{"compound": "rutile SnO2", "space_group": "P42/mnm", "method": "r2SCAN+D3", "remark": "the highest of several in any direction", "longitudinal-optical (LO) phonon frequency at the Brillouin zone center [cm-1]": 752}
{"compound": "ammonium chloride phase III", "method": "vdW-DF2", "lattice parameter a [Å]": 3.913}
{"compound": "sphalerite-type cuprous fluoride", "method": "r2SCAN-L", "computed energy gap [eV]": 0.00}
{"compound": "stannite CZGSe", "method": "r2SCAN+D3", "formation energy from the elements [eV/atom]": -0.41}
{"compound": "MgCu2", "space_group": "Fd-3m", "method": "HSE06", "volume per atom [A^3/atom]": 14.7, "expt.": "volume = 14.42 Å³/atom (diffraction)"}
{"compound": "ZrSiS", "space_group": "P4/nmm", "method": "B3LYP", "remark": "without LO-TO splitting", "highest Γ-point phonon frequency [cm-1]": 336, "expt.": "highest zone-centre phonon = 347 cm⁻¹ (tetragonal PbFCl-type, single crystal, 300 K, Raman spectroscopy)"}
{"compound": "CsBiGeS4", "space_group": "P21/c", "system": "geometry from r2SCAN plus rVV10 nonlocal correlation", "method": "PBE0", "computed energy gap [eV]": 3.25, "expt.": "CsBiGeS4 (monoclinic): band gap = 2.28 eV"}
{"compound": "ZrIrSn", "space_group": "P-62c", "method": "BEEF-vdW, with its ensemble's spread", "formation energy from the elements [eV/atom]": -0.71}
{"compound": "zinc-blende boron phosphide", "method": "BLYP", "formation energy from the elements [eV/atom]": -0.40, "expt.": "formation enthalpy = -115.5 kJ/mol, or -0.5985 eV/atom (cubic, 298 K)"}
{"compound": "PbFeO(BO3)", "space_group": "Pnma", "method": "r2SCAN+U", "formation energy from the elements [eV/atom]": -1.99}
{"compound": "åkermanite (dicalcium magnesium disilicate)", "method": "BLYP", "remark": "of the electrons alone, at long wavelengths", "RI": 1.68, "birefringence": 0.0141, "expt.": "refractive index = 1.633 (akermanite, at 589 nm), size of the birefringence = 0.006 (åkermanite)"}
{"compound": "Ni2MnIn", "space_group": "Fm-3m", "method": "optB86b-vdW", "spin contribution to the Ni magnetic moment [μ_B]": 0.33, "spin contribution to the Mn magnetic moment [μ_B]": 3.47, "expt.": "ordered moment = 0.2 μB (for Ni, 50 K, neutron powder diffraction), ordered moment = 3.7 μB (for Mn, 15 K, XMCD)"}
{"compound": "cubic Laves phase LaIr2", "method": "RPBE", "volume per atom [A^3/atom]": 19.6, "expt.": "volume = 18.92 Å³/atom (diffraction)"}
{"compound": "cubic scandium trifluoride", "method": "vdW-DF2", "elastic stiffness c33 [GPa]": 230, "elastic stiffness c44 [GPa]": 18.3, "elastic stiffness c66 [GPa]": 18.3}
{"compound": "Mn3Sn", "space_group": "P63/mmc", "method": "r2SCANh", "volume per atom [A^3/atom]": 17.8, "expt.": "volume = 15.77 Å³/atom (diffraction)"}
{"compound": "Ba2B10O17", "space_group": "P-1", "method": "revPBE", "remark": "it relaxed far from the starting structure", "lattice parameter a [Å]": 6.866, "lattice constant b [Å]": 10.360, "c-axis lattice parameter [Å]": 10.411, "α [°]": 74.66, "crystallographic angle β [°]": 82.38, "unit-cell parameter γ [°]": 71.59}
{"compound": "dolomite calcium magnesium carbonate", "space_group": "R-3", "method": "PET-MAD (a learned potential that was trained on r2SCAN), at its own relaxed structure and not DFT's", "volume per atom [A^3/atom]": 10.7, "expt.": "volume = 10.72 Å³/atom (diffraction)"}
{"compound": "Heusler Ni2VSn", "space_group": "Fm-3m", "method": "r2SCAN+rVV10, corrected for spin-orbit coupling", "formation energy from the elements [eV/atom]": -0.15}
{"compound": "A15 niobium-germanium", "space_group": "Pm-3n", "method": "MS2", "compressional wave velocity v_p [km/s]": 5.63, "shear wave velocity [km/s]": 2.75, "characteristic Debye temperature Θ [K]": 359, "expt.": "longitudinal speed of sound = 5.78 km/s (300 K), transverse speed of sound = 2.9 km/s (300 K), Debye temperature = 302 K"}
{"compound": "3C-silicon carbide", "space_group": "F-43m", "method": "optB86b-vdW", "elastic stiffness c33 [GPa]": 385, "elastic stiffness c44 [GPa]": 242, "elastic stiffness c66 [GPa]": 242, "expt.": "C44 = 236 GPa"}
{"compound": "spinel cadmium chromite", "space_group": "Fd-3m", "method": "optB88-vdW", "volume per atom [A^3/atom]": 11.5, "expt.": "volume = 11.34 Å³/atom (diffraction)"}
{"compound": "K3B6O10Br", "space_group": "R3m", "system": "structure from r2SCAN relaxation", "method": "HLE17", "computed direct gap E_g^dir [eV]": 6.63}
{"compound": "ZrSnS3", "space_group": "Pnma", "method": "RPBE", "remark": "it relaxed far from the starting structure; the highest polar mode's", "zone-center TO phonon frequency [cm-1]": 314}
{"compound": "CoTiO3", "space_group": "R-3", "method": "PBE0", "computed energy gap [eV]": 4.54, "expt.": "band gap = 2.28 eV"}